When CsAgCdTe2 in I-4m2 is calculated with rev-vdW-DF2, the theoretical direct band gap is 0.853 eV.
When Ba2Ag2ZnO2Se2 in I4/mmm is calculated with r2SCAN+D3(BJ), the wavenumber of the lowest-lying optical phonon at the Brillouin zone centre (negative if imaginary) is 52.60 cm⁻¹.
When Fe2Sn in P-3m1 is calculated with PET-OMat-S (machine-learned potential), the single-crystal elastic constant C44 is 37.31 GPa, the Poisson's ratio ν_H in the Hill approximation is 0.354, the polycrystalline longitudinal elastic wave velocity v_l is 4.202 km s⁻¹, the transverse sound velocity v_t of the polycrystalline aggregate is 1.998 km s⁻¹ and the Debye temperature from elastic constants is 271.2 K.
We ran DFT (PBEsol) on CaAuSb in P63mc (+1.6% biaxial strain in the (10-10) plane) and found that its elastic strain energy is 3.344 meV per atom and its half-trace of the in-plane stress tensor (compression negative) is 1.407 GPa.
We ran DFT-LDA on Pb2Mg2SSe3 in P4mm (-1.5% biaxial strain in the (110) plane) and found that its electron effective mass m* is 0.21 m_e.
When SrAg2SiS3Se in P1 is calculated with evGW@r2SCAN, the theoretical band gap E_g is 1.9 eV.
When BaCa2GaO4F in I4/mcm (-3% biaxial strain in the (001) plane) is calculated with PET-OMat-S (machine-learned potential), the elastic strain energy is 16.64 meV per atom and the half-trace of the in-plane stress tensor (compression negative) is -6.624 GPa.
We ran DFT-LDA on Mo2Re2S5TeSe2 in Pm and found that its density of states within about 0.4 eV of the Fermi energy is 0.447 states/eV per atom.
We ran WC on InAlS3 in R3c (+2% biaxial strain in the (0001) plane) and found that its theoretical band gap E_g is 1.3 eV.
When WCo4Al in F-43m is calculated with HSE03 (remark: doubtful: the cell isn't fully relaxed; without LO-TO splitting), the ω_max(Γ) is 432 cm⁻¹.
When Pd2HfGe2 in I4/mmm is calculated with rVV10, the density of states within about 0.2 eV of the Fermi energy is 0.529 states/eV per atom.
We ran r2SCAN meta-GGA on Pd3Se4 in C2/m and found that its a is 12.85 angstrom, its b is 3.836 angstrom, its length of lattice vector c is 6.396 angstrom, its theoretical density is 7.643 g/cm³, its average nearest-neighbour interatomic distance is 2.548 angstrom and its conventional unit-cell parameter β is 118.9 °.
When Ca5Bi2O2 in P4/mmm is calculated with DFT (PBEsol), the onset of the high-absorption region (α ≥ 10/μm) is 1.488 eV, the R(589 nm) is 33.37 %, the n(589 nm) is 3.385, the imaginary part of the refractive index at 589 nm is 1.045, the n(193 nm) is 1.034 and the imaginary part of the refractive index at 193 nm is 1.716.
We ran SevenNet-l3i5 (machine-learned potential) on IrRhSi2 in P21/m (+0.5% biaxial strain in the (010) plane) and found that its average volume per atom is 14 Å³/atom.
We ran DFT (PBEsol) on NbCo3Ge2 in P4/mmm and found that its density of states within about 0.2 eV of the Fermi energy is 0.741 states/eV per atom, its near-E_F spin polarization is 4.27 %, its maximum site-projected spin moment is 0.434 Bohr magnetons, its magnetocrystalline anisotropy energy (positive for an easy axis) is -0.004 meV per atom, its magnetocrystalline anisotropy energy density (positive for an easy axis) is -0.049 MJ/m³ and its orbital magnetic moment of the most magnetic element is 0.017 Bohr magnetons.
We ran r2SCAN+D3(BJ) on C24H18N6 in P-1 (+1.2% biaxial strain in the (010) plane) and found that its average volume per atom is 10 Å³/atom. Experiment gives unstrained C24H18N6 (P-1) a volume of 10.20 Å³/atom (298 K, diffraction).